DFT results

[r2SCAN] orthorhombic CaRe2N4 (space group Pnnm): formation energy per atom = -0.64 eV atom⁻¹
[anisotropic Eliashberg theory in r2SCAN] trigonal MgAl4 (space group P-3m1), spin-orbit: if heavy: anisotropic Migdal–Eliashberg critical temperature Tc (r²SCAN, SOC-corrected where applicable) = 0.8 K
[r2SCAN] monoclinic SnGeAs3P (110) (space group P2) (remark: may be polar): specific surface energy = 0.53 J m-2
[HSE06, of the electrons alone, at long wavelengths] CaNb2O4 (space group Pbcm): n_max − n_min = 1.187, refraction index = 2.780
[the Boltzmann equation for a metal (on r2SCAN's electron-phonon coupling, with PBEsol's spin-orbit correction)] monoclinic HfTaZnGa4Ge (space group P2), spin-orbit: if heavy: resistivity due to electron-phonon scattering at 300 K = 17.66 μΩ cm, ρph(300 K) along the best-conducting direction (r2SCAN, SOC-corrected where applicable) = 15.37 μΩ cm, resistivity along the most resistive direction divided by that along the least resistive (r²SCAN, any spin-orbit correction included) = 1.35, electronic mean free path ℓ at T = 300 K from r²SCAN, with any spin–orbit coupling correction included = 16.0 nm, τ_Drude (300 K, r2SCAN, SOC-corrected where applicable) = 20.5 fs, ρ(300 K) for 8 nm × 8 nm wire (r2SCAN, SOC-corrected where applicable) = 38.3 μΩ cm
[r2SCAN, from the optical spectrum] cubic KTi2F6 (space group Fm-3m): ωp,intra = 2.16 eV
[r2SCAN] tetragonal HgBeTe2 (space group I-42d): electronic dielectric permittivity εel (r2SCAN meta-GGA) = 9.46
[r2SCAN] hexagonal SrZn5 (space group P6/mmm): width of the hyperbolic energy window = 0.00 eV, C* (CIE L*C*h) = 4, L* value = 84, a* (CIE 1976 L*a*b*) = -3, color coordinate b* = -3, minimum plasma energy over polarizations = 5.66 eV
[r2SCAN+rVV10] monoclinic SrAs2 (space group P21/c): density ρ = 4.83 g/cm3, decomposition energy ΔEd (compound minus competing phases) = 31 meV per atom, atomization energy per atom = 3.60 eV atom⁻¹
[r2SCAN+U] Cu8Co7AlO16 (space group R-3m): modulus of rigidity = 75 GPa, Young's modulus (Y) = 201 GPa
[r2SCAN] tetragonal LaSnSe (space group P4/nmm): plasma frequency anisotropy ωp,mid/ωp,max along the principal axes = 1, flat-surface solar absorptance = 51 %, T_vis (daylight, 10 nm thick film) = 52 %, localised surface plasmon Q factor (−ε1/ε2) for 633 nm light = 0.00, optical reflectivity at a wavelength of 633 nm = 41 %, variation of reflectance R with polarisation at 633 nm = 6 points
[r2SCAN] tetragonal KBiTi2O6 (space group I4mm): modulus of rigidity = 32 GPa, Young's modulus (Y) = 82 GPa; vs lab value: KBiTi2O6 (alloy, P4mm): Young's modulus = 120 GPa (dynamic mechanical analysis)
[ensemble Monte Carlo (on r2SCAN's valleys corrected by HSE06)] K3InP2 (space group Ibam), bands: hse06, direction: fastest, kelvin: 300, field: 100, length: 50: maximum of the electron velocity–field curve = 1.25 10⁷ cm/s, E-field to attain 90% of max. electron velocity = 51 kV/cm, electric field at peak electron drift velocity = 65 kV/cm, electron velocity roll-off from the peak field Ep to 2E_p = 37 %, electron drift velocity vd at E = 100 kV/cm = 0.97 10⁷ cm/s, average electron energy at 100 kV/cm = 0.531 eV
[r2SCAN] monoclinic Ag4PbP12 (space group P21/c): net magnetization = 0.00 μB/atom
[Boltzmann equation in PET-MAD, on a structure that the potential relaxed and DFT didn't] Rb2Sr3Sb4 (space group Pnma), temperature: 300: average κL at 300 K (MLIP, BTE) = 0.83 W m⁻¹ K⁻¹, lattice thermal conductivity (LTC) along the highest-LTC direction, MLFF-based BTE, 300 K = 0.84 W m⁻¹ K⁻¹, Boltzmann-transport lattice thermal conductivity κl along the poorest-conducting direction at 300 K from a machine-learned force field = 0.83 W m⁻¹ K⁻¹, ratio of largest to smallest principal lattice thermal conductivity at 300 K from the phonon Boltzmann equation with a machine-learnt potential = 1.01, orientation-averaged phonon thermal conductivity at 300 K excluding phonon-isotope scattering (BTE with MLIP force constants) = 0.83 W m⁻¹ K⁻¹, phonon ⟨Γ/ω⟩ at 300 K (MLIP, BTE) = 2.10 %
[HSE06] orthorhombic ordered GaSb0.5As0.5 (space group Pmn21): theoretical lowest direct bandgap = 0.55 eV; vs lab value: GaSb0.5As0.5 (alloy, F-43m): band gap = 0.81 eV
[Meep, on r2SCAN] orthorhombic ZnHf4Se8 (space group Pmma): dense L/S contrast of the mask = 97.4 %, mask-induced best-focus difference between two pitches = 5.1 nm
[r2SCAN] Ta3Tc (space group P4/mmm), (102) surface: vacuum work function = 4.70 eV
[HSE06] tetragonal Na8Li(CN2)3(N3)3 (space group P4/mmm): theoretical bandgap = 4.11 eV
[HSE06] orthorhombic Al2O3 (space group Pnma), temperature: 300, grain: 20: κL along c at 300 K (HSE06, phonon BTE) = 21.83 W m⁻¹ K⁻¹; vs lab value: Al2O3 (phase not stated): thermal conductivity = 35 W/(m K) (along c, 298 K)
[HSE06] orthorhombic Ac2O3 (space group Cmcm): theoretical lowest direct bandgap = 4.79 eV, theoretical band-gap energy (incl. SOC) = 4.57 eV
[Boltzmann equation in PET-MAD, on a structure that the potential relaxed and DFT didn't] cubic TaNiGa (space group F-43m), temperature: 300: κC/(κP + κC) at 300 K (phonon BTE, ML potential) = 0.00 %, relative contribution of four-phonon processes to the scattering of heat-carrying modes at 300 K, from the Boltzmann transport equation with a machine-learned potential = 3.0 %, Λ at κ_cum/κL = 0.5 (MLP-based phonon BTE, 300 K) = 87.5 nm, lattice thermal conductivity κa at 300 K (Boltzmann transport, ML potential) = 20.35 W m⁻¹ K⁻¹, lattice thermal conductivity κb at 300 K from BTE calculations with an ML potential = 20.35 W m⁻¹ K⁻¹, κph ∥ c (300 K, BTE, ML potential) = 20.35 W m⁻¹ K⁻¹
[r2SCAN] AcVO4 (space group P21/c): formation energy per atom = -3.30 eV atom⁻¹
[r2SCAN+rVV10] monoclinic GeSb3O6 (010) (space group P21) (remark: perhaps lowered by a distortion): specific surface energy = 0.33 J m-2